Calculations on GdCuGe (11$\bar{2}$0) (space group No. 194) (8.4 Å thick layer) with r2SCAN yield a magnetic moment of 2.36 μB/atom. With PBEsol, we obtain for neutral interstitial boron (B$_{i}$) in HfTi$_2$AlN (space group No. 63) (relative to the pure elements, supercell of 30 atoms) a formation energy of 0.74 eV. Calculations on Ba$_3$Pd$_2$Cu$_2$ (010) (space group No. 12) (4.4 Å thick layer) with r2SCAN yield a work function of 2.02 eV. With r2SCAN, we obtain for a neutral indium antisite on the yttrium site (In$_{Y}$) in Y$_2$Zn$_2$In (space group No. 127) (30-atom supercell) a mean outward shift of the defect site's first shell of neighbours of -0.005 Å and a largest shift of a host atom of 0.082 Å. With MACE-MPA-0 (machine-learned potential), we obtain for FeCo$_3$Ni$_2$ (space group No. 2) a formation energy of -0.01 eV/atom. With PBEsol, we obtain for a (101) film of RbIF (film thickness ~8 Å, plane indexed on the ordered lattice) a lattice constant a of 4.155 Å, a lattice constant b of 21.04 Å, a mean distance to the nearest neighbour of 2.566 Å and a height between the outermost atoms of 6.005 Å. Calculations on InAlTe$_3$ (space group No. 14) with r2SCAN yield a lattice constant a of 7.517 Å, a lattice constant b of 8.244 Å, a lattice constant c of 13.48 Å, a density of 4.978 g/cm³, a mean distance to the nearest neighbour of 2.665 Å and a β of the conventional cell of 123.0 °. Calculations on Ti$_2$Pt$_2$In (100) (space group No. 127) (7.4 Å thick layer) with HSEsol yield a computed band gap of 0.00 eV. With HSE06, we obtain for CsRbH$_2$Br$_3$Cl (space group No. 5) a bulk modulus of 10 GPa. Calculations on Ta$_2$V$_3$Sn (space group No. 194) with HSE06 yield a formation energy of -0.14 eV/atom. Calculations on the (110) surface of SnGe2Si2 (space group C2/m) (8.0 Å film, hydrogen-capped) with HSE06 yield a computed smallest direct gap of 2.257 eV and a surface energy relative to the bulk and H2 molecules of 0.291 J/m². With r2SCAN, we obtain for the (001) surface of FeAl (space group Imma) (16.3 Å film) a computed band gap of 0.00 eV. When bulk FeAl (Pm-3m) is measured, the band gap is 0 eV (metallic, no gap).